Calculated properties

PBE+D2 predicts that Mo1 S1 Te1 (R3m) (at a pressure of 1 GPa) has a hole mass (harmonic mean over directions) of 0.853 m_e. PBEsol gives Au1 Cu5 Sn6 (P-3m1) (+1.5% strain along [0001], no Poisson relaxation) a density of states within about 0.4 eV of the Fermi level of 0.327 states/eV per atom, an energy relative to the unstrained cell of 1.839 meV/atom and a uniaxial stress, positive in tension of 2.359 GPa. PET-OMat-S (machine-learned potential) gives In4 N7 Y3 (C2/m) a volume of 13.8 Å³/atom. PBE gives C2 Hf1 W1 (R-3m) a density of 14.14 g/cm³, a mean distance to the nearest neighbour of 2.229 Å, a lattice constant a of 3.175 Å, a lattice constant c of 15.60 Å and a mean distance from the W site to its 6 nearest neighbours of 2.210 Å. PBEsol gives C40 TaGe2 (uniaxial [0001] strain of +1%) a volume of 15.9 Å³/atom. When unstrained TaGe2 (P6222) is measured, the volume is 15.79 Å³/atom (diffraction). PET-OMAD-S (machine-learned potential) predicts that N3 Ti1 V1 Zr1 (P3m1) (+1.6% strain along [1-100], no Poisson relaxation) has an energy relative to the unstrained cell of 3.050 meV/atom and a uniaxial stress, positive in tension of 6.165 GPa. LDA gives MoWS2Se2 (P-6m2) (+0.75% biaxial strain in the (0001) plane) a hole mass (harmonic mean over directions) of 0.672 m_e. HSE06@PBE predicts that Al1 F1 Pb1 S2 (P4/mmm) has a calculated smallest direct gap of 1.305 eV. PBEsol gives Mo1 Si2 Ti1 (P21/m) (uniaxial [001] strain of -3.6%) a volume of 14.0 Å³/atom. PET-MAD-S 1.6+D3(BJ) (machine-learned potential) predicts that Mo1 Se4 Te4 W3 (Pmm2) (uniaxial [001] strain of +2%) has a volume of 23.6 Å³/atom. PBE predicts that CuPt-ordered In2PAs (R3m) has a lowest optical phonon at the zone centre (negative if imaginary) of 47.33 cm⁻¹. HSE06@PBE gives Ge2 Lu2 O5 (P-3m1) a calculated band gap of 1.63 eV. r2SCAN predicts that Pt1 Re1 Sb1 (F-43m) (keeping the MnPtSb lattice) has a magnetic moment of 1.28 μB/atom. r2SCAN predicts that Ge1 O8 Sn2 Zn2 (C2/m) has a density of 5.849 g/cm³, a mean distance to the nearest neighbour of 1.945 Å, a lattice constant a of 13.01 Å, a lattice constant b of 3.109 Å, a lattice constant c of 9.828 Å and a β of the conventional cell of 125.6 °. LDA predicts that Bi1 Nb1 Te4 (P-6m2) (keeping the BiVTe4 lattice) has a density of states within about 0.2 eV of the Fermi level of 0.819 states/eV per atom. r2SCAN predicts that In2 N5 Sc2 Y1 (Imm2) (ε_biax = -0.8% in the (001) plane) has a volume of 12.4 Å³/atom.